InSn$_3$N (space group Pm-3m)
functional: DFT-PBEsol
formation energy: 0.34 eV per atom

Hg2Pb4SeTe5 (space group P3m1)
functional: PET-OMAD-S+D3(BJ) (machine-learned potential)
formation energy: -0.04 eV per atom

Ga$_3$Co$_4$V (space group I4/mmm)
functional: PET-OMat-S (machine-learned potential)
formation energy: -0.29 eV per atom

TaSiC$_2$ (space group Pmm2)
functional: DFT-r2SCAN
formation energy: 0.45 eV per atom

Fr2PdH4 (space group I4/mmm)
functional: DFT-r2SCAN
formation energy: -0.31 eV per atom

MgGeBi2 (space group P4/mmm)
functional: DFT-HSE06
remark: doubtful: it includes the strain energy of another functional's geometry
formation energy: 0.15 eV per atom

CaB$_2$S$_4$ (space group Cccm)
functional: DFT-PBEsol
formation energy: -0.97 eV per atom

Zn$_2$Hg$_2$MgTe$_5$ (space group R3m), R3m order with 36% unlike pairs
functional: DFT-r2SCAN
formation energy: -0.49 eV per atom

GaAl$_3$Os$_2$ (space group C2)
functional: PET-OMat-S (machine-learned potential)
formation energy: -0.44 eV per atom

IrRuVSi$_3$ (space group Pmm2)
functional: OFR2
remark: doubtful: it includes the strain energy of another functional's geometry
formation energy: -0.43 eV per atom

Ca2GaSe4 (space group P21/c)
functional: PET-OMat-S (machine-learned potential)
formation energy: -1.30 eV per atom

V$_2$ZrC (space group Cmcm)
functional: DFT-r2SCAN
formation energy: -0.39 eV per atom

Nb2Sn3Se10 (space group C2/m)
functional: rVV10
formation energy: -0.47 eV per atom

AuAgCs$_2$S$_2$ (space group P-6m2), P-6m2 order with 50% unlike pairs
functional: PET-MAD-S 1.6 (machine-learned potential)
formation energy: -0.77 eV per atom

TiSi$_2$C$_3$ (space group Cmc2$_1$)
functional: DFT-PBEsol
formation energy: -0.17 eV per atom

ReNaF$_6$ (space group Fm-3m)
functional: SevenNet-0 (machine-learned potential)
formation energy: -2.35 eV per atom

In$_3$B$_2$Sb$_5$ (space group C2/m)
functional: PET-MAD-S 1.6 (machine-learned potential)
formation energy: 0.43 eV per atom

TiSb (space group P213)
functional: PET-OMat-S (machine-learned potential)
formation energy: -0.49 eV per atom
lab value: TiSb (P63/mmc): formation enthalpy = -127 kJ/mol (give or take 0.025, at 298 K, by direct synthesis calorimetry)

CaPdGe (space group P21/c)
functional: MACE-MPA-0 (machine-learned potential)
formation energy: -0.79 eV per atom

Ti$_3$WHfC$_5$ (space group R3m)
functional: PET-MAD-S 1.6 (machine-learned potential)
formation energy: -0.85 eV per atom

NiRuSi (space group P4/nmm)
functional: WC
remark: doubtful: it includes the strain energy of another functional's geometry
formation energy: -0.42 eV per atom

IrKS$_2$ (space group P6$_3$/mmc)
functional: DFT-PBEsol
formation energy: -0.78 eV per atom

TaZr$_2$Te$_6$ (space group C2/m)
functional: PET-OMat-S (machine-learned potential)
remark: doubtful: it includes the strain energy of another functional's geometry
formation energy: -0.70 eV per atom

Zn$_7$Ba$_2$Ge (space group P-4m2)
functional: optPBE-vdW
formation energy: -0.28 eV per atom